{"formula": "LaZnAuAg", "sg": "R3m", "xc": "HSE03", "volume [Å³ per atom]": 22.7}
{"formula": "In3Al2P3As2", "sg": "Imm2", "xc": "PBEsol", "volume [Å³ per atom]": 24.3}
{"formula": "Mg2BN2Cl", "sg": "C2/c", "expt.": "Mg2BN2Cl (Pbca): volume 14.26 Å³/atom (diffraction)", "xc": "r²SCAN", "volume [Å³ per atom]": 14.9}
{"formula": "Pd2InAl", "sg": "P4/mmm", "xc": "PBEsol", "volume [Å³ per atom]": 15.6}
{"formula": "Ti2TaMo3", "sg": "Cmmm", "case": "+2% uniaxial strain along [100]", "xc": "r²SCAN", "volume [Å³ per atom]": 16.1}
{"formula": "copper aluminum diselenide (CuAlSe2)", "sg": "P42/m", "expt.": "CuAlSe2 (I-42d): volume 21.54 Å³/atom (diffraction)", "xc": "vdW-DF2", "volume [Å³ per atom]": 30.0}
{"formula": "AlGa5N3P3", "sg": "Cm", "xc": "HSE06+D3(BJ)", "volume [Å³ per atom]": 15.1}
{"formula": "HfNb3N4", "sg": "I4/mmm", "xc": "r2SCAN+D3(BJ)", "volume [Å³ per atom]": 10.8}
{"formula": "LaTaPO", "sg": "P4/nmm", "xc": "PBEsol", "volume [Å³ per atom]": 18.2}
{"formula": "W2MoC3", "sg": "Cm", "xc": "r2SCAN+SOC", "volume [Å³ per atom]": 10.4}
{"formula": "LiAuF4", "sg": "I4/mcm", "expt.": "LiAuF4 (C2/c): volume 12.22 Å³/atom (diffraction)", "xc": "HSE06", "volume [Å³ per atom]": 12.7}
{"formula": "Ti3AuAl2", "sg": "P4/mmm", "xc": "PBEsol", "volume [Å³ per atom]": 15.9}
{"formula": "TaW2N3", "sg": "P31m", "xc": "r2SCAN+SOC", "volume [Å³ per atom]": 12.1}
{"formula": "Li2HgBr4", "sg": "I-42m", "xc": "PET-OMAD-S+D3(BJ) (machine-learned potential)", "volume [Å³ per atom]": 26.0}
{"formula": "Sn4PbGeSi2", "sg": "Cm", "case": "+3% (001) biaxial strain", "xc": "rev-vdW-DF2", "volume [Å³ per atom]": 31.6}
{"formula": "CdSc3O", "sg": "Pm-3m", "xc": "r²SCAN", "volume [Å³ per atom]": 17.3}
{"formula": "Ca2Os2Ge2C", "sg": "C2/m", "xc": "HSE06", "volume [Å³ per atom]": 18.1}
{"formula": "CaRh2TlPb", "sg": "I4mm", "case": "at 5 GPa", "xc": "SevenNet-0 (machine-learned potential)", "remark": "doubtful: it relaxed to a cell whose proportions differ from the given one's by over 8%", "volume [Å³ per atom]": 22.0}
{"formula": "SnSiGe2", "sg": "P3m1", "case": "+1% (0001) biaxial strain", "xc": "GFN1-xTB (tight binding)", "volume [Å³ per atom]": 25.9}
{"formula": "MnGaGe", "sg": "P4/nmm", "xc": "r2SCAN+rVV10", "volume [Å³ per atom]": 15.5}
{"formula": "AgAlSn", "sg": "F-43m", "xc": "PET-OMat-S (machine-learned potential)", "volume [Å³ per atom]": 22.5}
{"formula": "Al3Ni2", "sg": "Immm", "case": "-2% biaxial strain in the (100) plane", "xc": "PET-MAD-S 1.6 (machine-learned potential)", "volume [Å³ per atom]": 12.7}
{"formula": "Cs2TlCl3", "sg": "Immm", "case": "-0.75% (001) biaxial strain", "xc": "SCAN+rVV10", "volume [Å³ per atom]": 37.7}
{"formula": "B2 CoGa", "expt.": "volume 11.98 Å³/atom (diffraction)", "xc": "SevenNet-l3i5 (machine-learned potential)", "volume [Å³ per atom]": 12.0}